PBEsol run on FeCo₄Ni (space group P3m1) (remark: without LO-TO splitting) finished: highest optical phonon frequency at Γ = 292 1/cm
rMS-RPBEl run on InAl₄P₅ (space group I-4) finished: harmonic mean of the directional hole effective masses = 0.353 m0
HSE06@PBE run on δ-gallium selenide (space group P6₃mc), freestanding sheet, 3L finished: theoretical minimum direct band gap = 2.120 eV [observed: GaSe (P63mc): band gap = 3.0 eV (film, 2 layers, 77 K, scanning tunnelling spectroscopy)]
r2SCAN run on Y₂Pt₆P (space group C2/m), neutral point defect V_{Pt} (next to 1 P), supercell size: 36 atoms finished: near-Fermi-level density of states (DOS, window half-width ≈ 0.4 eV) = 0.385 states/eV per atom
r²SCAN+rVV10 run on W₂Se₃Te (space group P3m1), neutral point defect Se_{Te} (site 1 of 2), supercell size: 36 atoms finished: average outward breathing displacement of the defect's nearest neighbours = -0.049 angstrom, greatest distance moved by any host atom = 0.052 angstrom
PBEsol run on ScRh₃ (space group Pm-3m), (311) surface, 4.7 Å thick finished: γ_surf = 2.47 J/m2
HSE12 run on Ca₄MgAu (space group F-43m) finished: near-Fermi-level density of states (DOS, window half-width ≈ 0.4 eV) = 0.651 states/eV per atom
r2SCAN run on orthorhombic BTO, point defect Ir_{Ti}, dopant: Ir, 12.5% finished: cell spin magnetic moment = 1 μB, maximum local spin moment = 0.453 μB
r2SCAN run on CrFe₂GaC (space group P4/mmm), neutral point defect V_{Cr}, 30-atom host supercell, chemical potentials taken from the elemental phases finished: ΔE_f = 1.20 eV
r2SCAN run on Ti₃Sn (space group Pm-3m), point defect Be_{Sn}, sublattice concentration 1/8 finished: energy of substitution = 1.44 eV
HISS run on La₂CuSi₂ (space group C2/m), (010) surface, 6.3 Å thick finished: near-Fermi-level density of states (DOS, window half-width ≈ 0.2 eV) = 0.471 states/eV per atom
r²SCAN+rVV10 run on Fe3CoNi6 (space group P21/m), (010) surface, 8.0 Å film finished: near-Fermi-level density of states (DOS, window half-width ≈ 0.2 eV) = 0.658 states/eV per atom, spin polarization around the Fermi energy = -60.87 %, maximum local spin moment = 3.210 μB